Simulation summary

DFT (PBE) run on SnMn₃ [P6₃/mmc, #194] finished: magnetization M = 1.30 Bohr magnetons per atom
PBE+U run on huebnerite WMnO₄(001) surface, 7.5 Å slab finished: magnetization M = 0.83 Bohr magnetons per atom
SCAN run on NiCo₃Si₂ [Pm, #6] finished: magnetization M = 0.37 Bohr magnetons per atom
DFT (PBE) run on Ag₂ReCl₆ [R3̄, #148], 2D form, 1 ML finished: magnetization M = 0.33 Bohr magnetons per atom
DFT (PBE) run on NiFeB₂(010) surface [Amm2, #38], 8.7 Å slab finished: magnetization M = 0.34 Bohr magnetons per atom
DFT (PBE) run on VHfH₄ [R3̄m, #166] (remark: doubtful) finished: magnetization M = 0.23 Bohr magnetons per atom
DFT (PBEsol) run on NiCoMn₂P₂(010) surface [P2₁/m, #11], 3.4 Å slab finished: magnetization M = 1.19 Bohr magnetons per atom
DFT (r2SCAN) run on TiTaO₄ [Cmmm, #65] finished: magnetization M = 0.14 Bohr magnetons per atom
DFT (LDA) run on ordered VSnS₃Te₀.₅Se₀.₅ [P3m1, #156] finished: magnetization M = 0.18 Bohr magnetons per atom
DFT (PBE) run on TiBrCl(100) surface [P4/nmm, #129], 4.6 Å slab finished: magnetization M = 0.67 Bohr magnetons per atom
DFT (LDA) run on Ni₂PtFe(110) surface [Pmmm, #47], 4.1 Å slab finished: magnetization M = 1.14 Bohr magnetons per atom
DFT (PBEsol) run on bcc Fe(110) surface, 11.8 Å slab finished: magnetization M = 2.25 Bohr magnetons per atom
DFT (PBE) run on PtMo, (100) thin film, t_film ≈ 11 Å, surface ∥ parent {0001}_hex, Co replacing the outermost Mo finished: magnetization M = 0.41 Bohr magnetons per atom
DFT (PBEsol) run on Fe3Sn [P63/mmc], (0001) surface, 4.3 Å film finished: magnetization M = 1.86 Bohr magnetons per atom
DFT (PBEsol) run on Co5Ge2Si3 [P4/mmm] finished: magnetization M = 0.26 Bohr magnetons per atom
DFT (LDA) run on D019 MoCo3 [P63/mmc] finished: magnetization M = 0.10 Bohr magnetons per atom
DFT (PBE) run on L12 Ni3Pt [Pm-3m], (111) surface, 4.2 Å film finished: magnetization M = 0.68 Bohr magnetons per atom
revPBE run on NiMnCl₄, 2D form finished: magnetization M = 1.17 Bohr magnetons per atom
DFT (PBE) run on Ni₃Fe₂ [C2/m, #12] finished: magnetization M = 1.41 Bohr magnetons per atom; vs measured: Fe0.4Ni0.6 (alloy, Fm-3m): saturation moment per atom 1.5 μB (magnetisation)
DFT (LDA) run on CoNiBr4 [C2/m] finished: magnetization M = 0.81 Bohr magnetons per atom
DFT (r2SCAN) run on RuNiAl2, (110) film, about 10 Å thick, with Cu for the outermost Al finished: magnetization M = 0.17 Bohr magnetons per atom
DFT (PBE) run on L10 FeNi(110) surface [P4/mmm, #123], 5.3 Å slab finished: magnetization M = 1.75 Bohr magnetons per atom
PBE+D3(BJ) run on CuNi3I8 [C2/m], sheet, 2 layers finished: magnetization M = 0.44 Bohr magnetons per atom
DFT (PBE) run on Fe3CoPdNi [Amm2], (010) surface, 3.7 Å film finished: magnetization M = 1.97 Bohr magnetons per atom
DFT (r2SCAN) run on NiCo₂(0001) surface [P3̄m1, #164], 18.0 Å slab finished: magnetization M = 1.43 Bohr magnetons per atom
DFT (PBEsol) run on CoSi2 [P4/mmm], (110) surface, 3.8 Å film finished: magnetization M = 0.00 Bohr magnetons per atom
BLYP run on NiPt₂Co(110) surface [Pmmm, #47], 8.6 Å slab finished: magnetization M = 0.83 Bohr magnetons per atom
DFT (r2SCAN) run on MnNiAl2 [P4/mmm], (110) surface, 7.9 Å film finished: magnetization M = 0.80 Bohr magnetons per atom
WC run on Co(001) surface [Fm3̄m, #225], 8.8 Å slab finished: magnetization M = 1.72 Bohr magnetons per atom
DFT (r2SCAN) run on TiBiRu2O6 [R3] finished: magnetization M = 0.10 Bohr magnetons per atom
LDA+U run on Cs2NaFeF6 [Fm-3m], (110) surface, 9.2 Å film finished: magnetization M = 0.50 Bohr magnetons per atom
DFT (r2SCAN) run on Ru₂TaHfO₈ [C2/m, #12] finished: magnetization M = 0.25 Bohr magnetons per atom